Simulation summary

hexagonal SrPt3Tl2 (P6/mmm, No. 191) was studied in PBEsol, where its C33 equals 241.7 GPa, its C44 equals 36.63 GPa, its VRH Poisson's ratio equals 0.322, its polycrystalline longitudinal sound velocity equals 3.563 km s⁻¹, its transverse wave speed cT in a polycrystalline solid equals 1.827 km s⁻¹ and its ΘD (elastic) equals 220.1 K. Within PBEsol, cubic MgNi2Al (Fm-3m, No. 225) is found to have a D(E) averaged from about 0.2 eV below to about 0.2 eV above EF of 0.563 states/eV per atom, a mean magnitude of the group velocity on the Fermi surface of 5.630 10⁵ m/s, a G_Hill of 56.76 GPa, a modulus of elasticity (Hill average) of 149.2 GPa, a C11 of 166.1 GPa and a C12 of 118.1 GPa. Within r²SCAN0, Mg2Cd4S3Se3 (P3m1) (+1% biaxial strain in the (0001) plane) is found to have a calculated band gap of 3.01 eV. Within r2SCAN, monoclinic CaFeS2O8 (C2/m, No. 12) is found to have a net magnetic moment μ of 0.33 μ_B/atom. Within HSEsol, InAl4P5 (R3m) (on the lattice of InGa4P5) is found to have a calculated lowest direct band-gap energy E_dir of 2.848 eV. WRuNi2 (P4/mmm) was studied in HSE06, where its transverse wave speed cT in a polycrystalline solid equals 3.162 km s⁻¹ and its ΘD (elastic) equals 455.0 K. cubic SrCaAgAs (F-43m, No. 216) was studied in PBEsol, where its polycrystalline longitudinal sound velocity equals 4.002 km s⁻¹, its transverse wave speed cT in a polycrystalline solid equals 2.309 km s⁻¹ and its ΘD (elastic) equals 260.8 K. tetragonal Zn2Be3Te5 (I-4m2, No. 119) was studied in PBEsol (remark: without LO-TO splitting), where its highest optical phonon frequency at Γ equals 501 cm^-1. As measured, Sb2S2Se (alloy, Pnma) has a band gap of 1.42 eV (film, optical transmission). rhombohedral Sb2S2Se (R3m, No. 160) was studied in M08-SO, where its calculated lowest direct band-gap energy E_dir equals 2.357 eV. monoclinic CsK2Rb2F5 (C2/m, No. 12) (-1% uniaxial strain parallel to [001]) was studied in PBEsol (remark: without LO-TO splitting), where its highest optical phonon frequency at Γ equals 243 cm^-1. Measurements on CuAl (C2/m) find a volume of 14.03 Å³/atom (diffraction). hexagonal CuAl (P6/mmm, No. 191) was studied in HSE06, where its volume equals 15.2 Å³/atom. Al4Pb (I4/m) was studied in PBEsol (remark: without LO-TO splitting), where its highest optical phonon frequency at Γ equals 262 cm^-1.